Simulation summary

Calculations on Cr4 Se8 Sn1 (space group F-43m) with DFT-r2SCAN yield a calculated band gap of 0.0 eV.
With DFT-r2SCAN, we obtain for ZnIn2Te4 (space group I-4) a shear modulus of 17 GPa and a Young's modulus of 42 GPa.
With DFT-r2SCAN, we obtain for a (310)-oriented surface of GdAsO4 (gadolinium(III) arsenate) (space group I4_1/amd) a surface energy of 0.8 J/m².
Calculations on Mg1 S3 Zn2 (space group Cc) with DFT-r2SCAN yield a shear modulus of 29 GPa and a Young's modulus of 77 GPa.
With r²SCAN+rVV10, we obtain for a (102)-oriented surface of SnBr2 (tin dibromide) (space group Pnma) a surface energy of 0.2 J/m².
Calculations on scheelite lithium yttrium tetrafluoride (temperature: 300, grain: 20, mass of: Li, mass: 1.0) with Boltzmann equation in r²SCAN, with Li's mass set to 1 yield a mean lattice thermal conductivity in grains of 20 nm at 300 K by the Boltzmann equation in r2SCAN, with one element's mass changed of 2.68 W/(m K).
With Boltzmann equation in r²SCAN, we obtain for Al3 Ga1 N4 (space group Pm) a share of the lattice thermal conductivity that is tunnelling between modes at 300 K by the Boltzmann equation in r2SCAN of 0.06 %, a ratio of the best direction's lattice thermal conductivity to the worst's at 300 K by the Boltzmann equation in r2SCAN of 1.42, a lattice thermal conductivity in its worst direction at 300 K by the Boltzmann equation in r2SCAN of 123.03 W/(m K), a mean width of the phonons, as a share of their frequency, at 300 K by the Boltzmann equation in r2SCAN of 0.25 %, a mean lattice thermal conductivity at 300 K by the Boltzmann equation in r2SCAN of 142.80 W/(m K) and a mean lattice thermal conductivity in r2SCAN at 300 K in grains of 20 nm of 17.7 W/(m K).
Calculations on Li1 Mg1 O4 V1 (space group Cmcm) with r²SCAN+rVV10 yield a shear modulus of 62 GPa and a Young's modulus of 156 GPa.
Calculations on Ca2Hf7O16 (space group R-3) (temperature: 300, grain: 20, mass of: Ca, mass: 87.6) with Boltzmann equation in r²SCAN, with Ca's mass set to 87.6 yield a mean lattice thermal conductivity in grains of 20 nm at 300 K by the Boltzmann equation in r2SCAN, with one element's mass changed of 2.11 W/(m K).
Calculations on In3 Se2 (space group R-3m) with phonons alone in PBEsol, at 300 K yield a mean free path of electrons at 300 K of 7.9 nm.
With HSE06, on the structure from r²SCANh, we obtain for Ga1 Na1 O5 Te1 (space group C2/c) an electronic permittivity in HSE06 of 3.17.
With r²SCAN+U, we obtain for K2CeMnO4 (space group P2/m) a largest atomic moment of 4.29 μB, a magnetisation of 0.00 T and a lead of parallel spins over the best other order of -1 meV per magnetic atom.
Calculations on a (001)-oriented surface of SnS2 (stannic sulfide) (space group P2_1/c) with r²SCAN+rVV10 yield a surface energy of 0.1 J/m².
With r²SCAN+rVV10, with independent particles, we obtain for In2 Ru1 Sn2 (space group C2/m) a film's extinction coefficient k at 193 nm of 2.34 and a film's refractive index n at 193 nm of 0.96.
Calculations on S10 Sb1 Ta2 (space group P2_12_12) with DFT-HSE06 yield an assured density-of-states mass of the holes in HSE06 of 6.34 mₑ and a mean hole mass within the layers in HSE06 of 3.13 mₑ.
Calculations on Se2 Sn1 Y3 (space group P-3m1) with r²SCAN, from the optical spectrum yield a plasma energy of the free electrons of 3.34 eV.
Calculations on Hg3BeSe4 (space group I-42m) with DFT-HSE06 yield a birefringence at 193 nm on HSE06's bands of 0.056 and a refractive index at 193 nm on HSE06's bands of 2.20.
Calculations on Ag2 Ge1 Mg1 Se4 (space group I-4) with strained cells' levels (r²SCAN, without spin-orbit coupling) yield an electrons' deformation potential of 4.3 eV.
Calculations on alpha-tin(II) oxide (space group P4/nmm) with r²SCAN0 yield a formation energy of -1.3 eV per atom. Measurements on it find a formation enthalpy of -285.8 kJ/mol (298 K, Barin thermochemical tables).
With r²SCAN+D4, we obtain for 1T'-tantalum(IV) telluride a net magnetic moment of 0.0 μB per atom.
With DFT-r2SCAN, we obtain for the (211) surface of GeSb12O20 (space group I23) a surface energy of 0.3 J/m².
With r²SCAN+rVV10, with independent particles, we obtain for α-elemental tin (space group Fd-3m) a film's extinction coefficient k at 193 nm of 1.94, a film's refractive index n at 193 nm of 0.59 and a thickness for an optical density of 3 at 193 nm of 60 nm.
With DFT-r2SCAN, we obtain for Y2Ga3Ge (space group Pmm2) a volume of 21 Å³ per atom.
With HSE06 with spin-orbit coupling where it matters, at 300 K, we obtain for As1 Nb1 O5 (space group P4/n) (carriers: electrons) a density-of-states mass of the electrons in HSE06 of 1.16 mₑ.
Calculations on Al1 La2 Te1 (space group C2/m) with DFT-r2SCAN yield a bulk modulus of 46 GPa.
Calculations on LiCN (lithium cyanide) (space group Pnma) with DD-RSH-CAM yield a calculated excess of the least direct gap over the band gap by DD-RSH-CAM of 0.04 eV.
Calculations on CaAl2O4 (calcium monoaluminate) (space group P2_1/m) with r²SCAN+rVV10 yield a static dielectric constant of 10.
With DFT-r2SCAN, we obtain for Ca2 Ni1 Pd2 (space group Cmce) a shear modulus of 30 GPa and a Young's modulus of 80 GPa.
Calculations on palladium cobalt oxide delafossite with DFT-r2SCAN yield a volume of 10 Å³ per atom.
With r²SCAN+U, we obtain for Dy2 Mn1 O6 Tc1 (space group P2_1/c) a volume of 12 Å³ per atom.
With DFT-r2SCAN, we obtain for PdCu5Al2 (space group P4/mmm) a formation energy of -0.3 eV per atom.
Calculations on Hf4C3N (space group R-3m) with r²SCAN, from the optical spectrum yield a plasma energy of the free electrons of 4.75 eV.